DFT results

With r2SCAN, we obtain for In3Al2P3As2 in R3m, No. 160 an E_f of -0.47 eV per atom.
With HSE06, we obtain for MgMo5Se8 in F-43m (remark: doubtful: it includes the strain energy of another functional's geometry) an E_f of -0.35 eV per atom.
Calculations on UCoP2 in P4/nmm, No. 129 with HSE06 (remark: doubtful: it includes the strain energy of another functional's geometry) yield an E_f of -0.94 eV per atom.
With r2SCAN, we obtain for Nb3Co2PtSi3 in P3m1, No. 156 an E_f of -0.38 eV per atom.
Calculations on Pb4SnSe5 in R-3m, No. 166 with MACE-MPA-0 (machine-learned potential) yield an E_f of -0.55 eV per atom.
With HSE06, we obtain for magnesium cobaltite in Fd-3m, No. 227 (remark: doubtful: it includes the strain energy of another functional's geometry) an E_f of -1.88 eV per atom.
Calculations on PbCd3S2Se2 in R3m, No. 160 with PBEsol yield an E_f of -0.49 eV per atom.
With rev-vdW-DF2, we obtain for HfZr3S3Se5 in Cm, No. 8 an E_f of -1.49 eV per atom.
With PBEsol, we obtain for Mg2Zn4Se5S in P1 an E_f of -0.86 eV per atom.
Calculations on IrRhNiAg in Cmm2, No. 35 with optPBE-vdW (remark: doubtful: it includes the strain energy of another functional's geometry) yield an E_f of 0.30 eV per atom.
Calculations on La2Rh4GaAl3 in P-4m2, No. 115 with r2SCAN yield an E_f of -0.93 eV per atom.
Measurements on Ag3Sn (Pmmn) find a formation enthalpy of -18.8 kJ/mol, or -0.0486 eV per atom (extrapolated from measurements at 327 to 427 K, at 298 K, by electromotive force measurements). Calculations on epsilon-Ag3Sn in Pmmn, No. 59 with r2SCAN-L yield an E_f of 0.02 eV per atom.
With SevenNet-l3i5 (machine-learned potential), we obtain for Nb2Ti4Mo3 in P-3m1, No. 164 an E_f of -0.13 eV per atom.
With r2SCAN, we obtain for PtNi3S6 in R-3 (R-3 order with 12% unlike pairs) an E_f of -0.37 eV per atom.
Calculations on AgAuS in Ima2, No. 46 with r2SCAN+D3(BJ) yield an E_f of -0.07 eV per atom.
With r2SCAN+rVV10, we obtain for Ge2H2Cl4 in P21/c, No. 14 an E_f of -0.70 eV per atom.
Calculations on AsSb in P63mc, No. 186 with vdW-DF3-opt1 (remark: doubtful: it includes the strain energy of another functional's geometry) yield an E_f of 0.20 eV per atom.
With MACE-MPA-0 (machine-learned potential), we obtain for CuSn2O3 in P4mm, No. 99 (remark: doubtful: it includes the strain energy of another functional's geometry) an E_f of -1.11 eV per atom.
Calculations on Al3PAs2 in P-3m1, No. 164 with r2SCAN+D3(BJ) (remark: doubtful: it includes the strain energy of another functional's geometry) yield an E_f of -0.31 eV per atom.
Calculations on RbLi3S2 in C2/m, No. 12 with PBEsol yield an E_f of -1.25 eV per atom.
With r2SCAN+D3(BJ), we obtain for CuAl2Se4 in R-3m, No. 166 an E_f of -0.70 eV per atom.
Calculations on MnNiSn in P63/mmc, No. 194 with HSE06 (remark: doubtful: it includes the strain energy of another functional's geometry) yield an E_f of -0.19 eV per atom.
Calculations on TaSn4S10 in P-3m1, No. 164 with rMS-RPBEl (remark: doubtful: it includes the strain energy of another functional's geometry) yield an E_f of -0.38 eV per atom.
Calculations on GaAl2S3 in C2/m with r2SCAN+D3(BJ) yield an E_f of -0.96 eV per atom.